Computed values

When rhombohedral Cu6GaGe (space group #166) is calculated with DFT-r2SCAN, the magnetic moment is 0.00 Bohr magnetons per atom.
We ran DFT-r2SCAN on WO3 (space group P-3) and found that its theoretical energy gap is 2.52 eV. When WO3 (monoclinic, P21/c) is measured, the band gap is 2.8 eV.
When HfZrIr2Sb2 (space group P-4m2) is calculated with DFT-r2SCAN, the mass per unit volume is 11.84 g/cm^3 and the cohesive energy is 6.31 eV per atom.
We ran DFT-HSE06 on scheelite-type ScVO4 and found that its theoretical energy gap is 4.12 eV. In experiments on ScVO4 (I41/amd), the optical gap is 3.49 eV (77 K, lowest band of the luminescence excitation spectrum).
We ran r²SCAN+U on tetragonal TiGeVO6 (space group #102) and found that its shear modulus μ is 129 GPa and its Young modulus is 327 GPa.
When monoclinic CaHf2N3 (space group #12) is calculated with DFT-r2SCAN, the shear modulus μ is 166 GPa and the Young modulus is 396 GPa.
We ran r²SCAN+rVV10 on monoclinic Ra2P2S6 (space group #14) and found that its magnetic moment is 0.00 Bohr magnetons per atom.
We ran DFT-r2SCAN on monoclinic Na4GeNb2TeO12 (space group #12) and found that its bulk modulus K is 127 GPa.